First-principles data

[r²SCAN] orthorhombic MoNb2C in Cmcm: electronic DOS in a window of about ±0.2 eV centered on the Fermi energy = 0.573 states/eV per atom
[GGA-PBEsol] tetragonal Nd2CuO4 in I4/mmm, under 3 GPa: electronic DOS in a window of about ±0.2 eV centered on the Fermi energy = 1.664 states/eV per atom, spin polarization around the Fermi energy = 95.47 %, maximum atom-resolved spin moment = 2.707 μB [experimental value: Nd2CuO4 (I4/mmm): ordered moment 1.3 μB (for Nd, roughly, at 0.4 K, by neutron scattering, on a single crystal)]
[GGA-PBEsol] TiMoAs2 in Pmc21, +2% uniaxial strain along [001], other dimensions held: electronic DOS in a window of about ±0.2 eV centered on the Fermi energy = 0.464 states/eV per atom, energy difference ΔE with respect to the unstrained lattice = 4.574 meV per atom, σ (uniaxial, tension positive) = 4.595 GPa
[GGA-PBEsol] orthorhombic BaOsN3 in Pmc21, lattice fixed to that of BaFeN3: electronic DOS in a window of about ±0.2 eV centered on the Fermi energy = 0.333 states/eV per atom
[MS0] cubic CaAu4Sn in F-43m: electronic DOS in a window of about ±0.2 eV centered on the Fermi energy = 0.244 states/eV per atom
[r²SCAN] orthorhombic MgNb3Ir2NiIn2 in Amm2, lattice fixed to that of MgZr3Ir2NiIn2: electronic DOS in a window of about ±0.2 eV centered on the Fermi energy = 0.674 states/eV per atom
[GGA-PBEsol] trigonal Li3ErBi2 in P-3m1: electronic DOS in a window of about ±0.2 eV centered on the Fermi energy = 1.267 states/eV per atom, spin polarization around the Fermi energy = -85.78 %, maximum atom-resolved spin moment = 2.488 μB
[r²SCAN] Zr4N5 in I4/m, +0.8% biaxial strain in the (001) plane: electronic DOS in a window of about ±0.2 eV centered on the Fermi energy = 0.200 states/eV per atom, energy difference ΔE with respect to the unstrained lattice = 1.354 meV per atom, ⟨σ∥⟩ (tension positive) = 2.131 GPa
[r²SCAN] tetragonal CaPt2ZnGe in P4/nmm, lattice fixed to that of CaPt2ZnSi: electronic DOS in a window of about ±0.2 eV centered on the Fermi energy = 0.446 states/eV per atom, elastic modulus C11 = 148.5 GPa, elastic modulus C12 = 91.70 GPa, elastic modulus C13 = 143.4 GPa, elastic modulus C33 = 202.2 GPa, elastic modulus C44 = 37.31 GPa
[GGA-PBEsol] tetragonal TaAsSe in P4/nmm, lattice fixed to that of UAsSe: electronic DOS in a window of about ±0.2 eV centered on the Fermi energy = 0.743 states/eV per atom
[rMS-RPBEl] hexagonal IrNi5 in P-62m, -1.5% isotropic strain within the (0001) plane: electronic DOS in a window of about ±0.2 eV centered on the Fermi energy = 1.295 states/eV per atom, spin polarization around the Fermi energy = -48.57 %, maximum atom-resolved spin moment = 0.768 μB
[GGA-PBEsol] cubic CrFe3S4 in P-43m (remark: doubtful): electronic DOS in a window of about ±0.2 eV centered on the Fermi energy = 0.803 states/eV per atom
[LDA] L12 Fe3Ga, +0.75% strain applied along the [111] axis: electronic DOS in a window of about ±0.2 eV centered on the Fermi energy = 0.752 states/eV per atom, Fermi velocity averaged over the Fermi surface = 2.585 10⁵ m/s, spin polarization around the Fermi energy = 7.04 %, maximum atom-resolved spin moment = 2.191 μB, energy difference ΔE with respect to the unstrained lattice = 0.637 meV per atom, σ (uniaxial, tension positive) = 2.532 GPa [experimental value: unstrained Fe3Ga (Fm-3m): ordered moment 1.7 μB (for Fe)]
[HSE] cubic Pt2Cu in Fd-3m: electronic DOS in a window of about ±0.2 eV centered on the Fermi energy = 0.290 states/eV per atom
[GGA-PBEsol] tetragonal NbVRu4Zn2 in P4/mmm, -0.5% strain applied along the [110] axis: electronic DOS in a window of about ±0.2 eV centered on the Fermi energy = 0.634 states/eV per atom, energy difference ΔE with respect to the unstrained lattice = 0.375 meV per atom, σ (uniaxial, tension positive) = -1.544 GPa
[HSE] tetragonal ZrInAl2 in P4/mmm: electronic DOS in a window of about ±0.2 eV centered on the Fermi energy = 0.465 states/eV per atom, G_VRH = 45.89 GPa, E_Hill = 119.1 GPa, elastic modulus C11 = 143.9 GPa, elastic modulus C12 = 95.14 GPa, elastic modulus C13 = 58.10 GPa